DFT results

Experiment gives Al4C3 (R-3m) a volume of 11.42 Å³/atom (diffraction). When rhombohedral Al4C3 (R-3m) is calculated with r2SCAN meta-GGA, the volume is 11.5 Å³ per atom.
When Cu2CdSiS4 (Pmn21) is measured, the volume is 19.24 Å³/atom (diffraction). When wurtzite-stannite Cu2CdSiS4 is calculated with r2SCAN meta-GGA, the volume is 19.1 Å³ per atom.
Experiment gives VP2O7 (C2/c) a volume of 12.21 Å³/atom (diffraction). We ran r2SCAN+U on VP2O7 (C2/c) and found that its volume is 12.1 Å³ per atom.
We ran r2SCAN meta-GGA on Sc2GaAs (Cmcm) and found that its volume is 20.4 Å³ per atom.
We ran r2SCANh on Ga2Al4O9 (C2/m) and found that its volume is 9.6 Å³ per atom.
We ran DFT (PBEsol) on padmaite (BiPdSe) and found that its volume is 22.1 Å³ per atom.
Experimentally, MgNiGe (Pnma) has a volume of 15.25 Å³/atom (293 K, diffraction). We ran r2SCAN meta-GGA on MgNiGe (Pnma) and found that its volume is 14.9 Å³ per atom.
Measurements on ZrSiO4 (I41/amd) find a volume of 10.90 Å³/atom (diffraction). When ZrSiO4 (I41/amd) is calculated with PBE0, the volume is 10.9 Å³ per atom.
When PrPd4Ag (F-43m) is calculated with r2SCAN meta-GGA, the volume is 18.1 Å³ per atom.
When MgZn2S3 (Imm2) is calculated with r2SCAN+rVV10, the volume is 20.4 Å³ per atom.
As measured, PbSbO2Cl (Cmcm) has a volume of 18.69 Å³/atom (diffraction). We ran HSE06+D3 on PbSbO2Cl (I4mm) and found that its volume is 17.7 Å³ per atom.
We ran r2SCAN meta-GGA on Ni6AlSi (P4/mmm) and found that its volume is 10.7 Å³ per atom.
When Ca2In2S5 (P-3m1) is calculated with optB86b-vdW, the volume is 25.0 Å³ per atom.
Experimentally, SrGe2 (P-3m1) has a volume of 25.11 Å³/atom (diffraction). When EuGe2-type SrGe2 is calculated with rev-vdW-DF2, the volume is 25.4 Å³ per atom.
We ran r2SCAN meta-GGA on Fe3Al8 (C2/c) and found that its volume is 13.6 Å³ per atom.
When Al2HfF6 (P-3m1) is calculated with HSE06+D3, the volume is 17.1 Å³ per atom.